Calculated properties

We ran DFT (LDA) on Nb2S3Se (P-3m1) (remark: doubtful) and found that its density of states within about 0.4 eV of the Fermi level is 0.694 states/eV per atom.
When hexagonal ReTa3S8 (P-6m2, no. 187) (P = 1.5 GPa) is calculated with PBE+D3(BJ), the density of states within about 0.4 eV of the Fermi level is 0.608 states/eV per atom, the spin polarisation near the Fermi level is 2.06 % and the largest spin moment on one atom is 0.164 μB.
As measured, PtCo (P4/mmm) has an ordered moment of 1.7 μB (for Co, on a powder). We ran revTPSS on fct PtCo (remark: not the ground state) and found that its density of states within about 0.4 eV of the Fermi level is 1.196 states/eV per atom and its largest spin moment on one atom is 1.647 μB.
Experimentally, Fe2PO5 (Pnma) has an ordered moment of 4.22 μB (for Fe, the larger of two iron sites, at 12.1 K). When β-Fe$_{2}$PO$_{5}$ (I4$_{1}$/amd, No. 141) is calculated with DFT-PBEsol, the density of states within about 0.4 eV of the Fermi level is 0.533 states/eV per atom and the largest spin moment on one atom is 3.700 μB.
When ordered W$_{0.5}$Mo$_{0.5}$SeTe (Pm, No. 6) is calculated with PBE+D3(BJ), the density of states within about 0.4 eV of the Fermi level is 0.308 states/eV per atom.
We ran r²SCAN+D3(BJ) on B$_{6}$N$_{5}$P (Cm, No. 8) and found that its density of states within about 0.4 eV of the Fermi level is 0.095 states/eV per atom.
When KW$_{3}$O$_{9}$ (P6mm, No. 183) is calculated with DFT-PBE, the density of states within about 0.4 eV of the Fermi level is 0.130 states/eV per atom.
When ScBP$_{2}$ (Cm, No. 8) is calculated with DFT (LDA), the density of states within about 0.4 eV of the Fermi level is 0.232 states/eV per atom.
We ran DFT (LDA) on WNb$_{3}$S$_{8}$ (P-6m2, No. 187) (ε$_{biax}$ = -1% in the (0001) plane) (remark: doubtful) and found that its density of states within about 0.4 eV of the Fermi level is 0.515 states/eV per atom.
We ran DFT-PBEsol on Ti$_{2}$Hf$_{3}$Nb$_{2}$C$_{7}$ (Imm2, No. 44) (ε$_{biax}$ = -0.75% in the (001) plane) and found that its density of states within about 0.4 eV of the Fermi level is 0.244 states/eV per atom, its energy relative to the unstrained cell is 2.478 meV/atom and its mean in-plane stress, positive in tension is -4.644 GPa.
When ordered Hf$_{0.5}$Ti$_{0.5}$Ge (Pmmn, No. 59) is calculated with DFT-PBE, the density of states within about 0.4 eV of the Fermi level is 0.504 states/eV per atom.
We ran DFT-PBE on Y$_{2}$Sc$_{3}$InAs$_{6}$ (Cm, No. 8) and found that its density of states within about 0.4 eV of the Fermi level is 0.234 states/eV per atom.